Calculated properties

Compound  Space group  experimental value  Method  Bulk modulus [GPa]
ordered BaZr$_{0.5}$Ti$_{0.5}$O$_{3}$  Fm$\bar{3}$m  -  SevenNet-l3i5 (machine-learned potential)  156
Al5Co2MnNi2  P4/mmm  -  MACE-MPA-0 (machine-learned potential)  153
half-Heusler BiMgLi  -  -  PBEsol  34
cadmoselite (cadmium(II) selenide)  -  bulk modulus = 53 GPa (wurtzite)  r²SCAN  52
RuCo2PdSi8  R3m  -  PET-OMat-S (machine-learned potential)  141
ordered CoSi$_{0.25}$Ge$_{0.75}$  R3  -  SevenNet-l3i5 (machine-learned potential)  165
Ta$_{2}$WTi  C2/c  -  EAM (force field)  186
Sn$_{2}$PbBaO$_{6}$  Pmm2  -  PBEsol  140
NiPtCo$_{2}$  Cmmm  -  MACE-MPA-0 (machine-learned potential)  221
Ga$_{3}$NPAs  P3m1  -  PET-MAD-S 1.6 (machine-learned potential)  92
rock-salt InN  Fm-3m  bulk modulus = 163 GPa (rock-salt, high-pressure phase, zero-pressure value, energy-dispersive XRD)  PBE  155
wurtzite indium monophosphide  P6$_{3}$mc  InP (F-43m): bulk modulus = 71 GPa (from measured elastic constants)  PBEsol  68
ordered Mg$_{0.75}$Hg$_{0.25}$Se$_{0.5}$Te$_{0.5}$  Pmmm  -  PET-OMat-S (machine-learned potential)  50
TaNbCN  P3m1  -  PET-OMAD-S (machine-learned potential)  235
NiPtTi$_{2}$Si$_{2}$  Pmn2$_{1}$  -  SevenNet-l3i5 (machine-learned potential)  175
Ru$_{2}$NbTi  P4/mmm  -  MACE-MPA-0 (machine-learned potential)  221
wurtzite cadmium(II) telluride  -  CdTe (zincblende, F-43m): bulk modulus = 42 GPa  r²SCAN  40
C15 Ir$_{2}$Sc  -  -  PBEsol  239
Ge$_{3}$C  P3m1  -  GFN1-xTB (tight binding)  95
Ru$_{2}$LaBaO$_{6}$  Fm$\bar{3}$m  -  SevenNet-l3i5 (machine-learned potential)  171
hexagonal diamond elemental tin  -  Sn (β, I41/amd): bulk modulus = 58 GPa  GFN1-xTB (tight binding)  58
SrMgTi2O6  Fm-3m  -  MACE-MPA-0 (machine-learned potential)  181
CoAl$_{2}$  I4/mmm  -  MACE-MPA-0 (machine-learned potential)  156
ordered AlAs$_{0.5}$Sb$_{0.5}$  R3m  -  LDA  63
ordered Ga$_{0.75}$Al$_{0.25}$P  P$\bar{4}$m2  -  GFN1-xTB (tight binding)  70
OsTiSr$_{2}$S$_{6}$  I4/m  -  MACE-MPA-0 (machine-learned potential)  78
Cu  Fm-3m  bulk modulus = 137 GPa (300 K)  PBEsol  166
Al$_{3}$TiNi$_{4}$  Im$\bar{3}$m  -  PET-OMat-S (machine-learned potential)  156
Ni$_{2}$Pt$_{2}$Pd  Imm2  -  PET-OMat-S (machine-learned potential)  205
BCT-zinc monoxide  -  ZnO (wurtzite, P63mc): bulk modulus = 142.6 GPa  SevenNet-l3i5+D3(BJ) (machine-learned potential)  123
Zn3SSeTe  P3m1, No. 156  -  Stillinger-Weber (force field)  91
L12 Ni3Fe  Pm-3m  -  SevenNet-0 (machine-learned potential)  174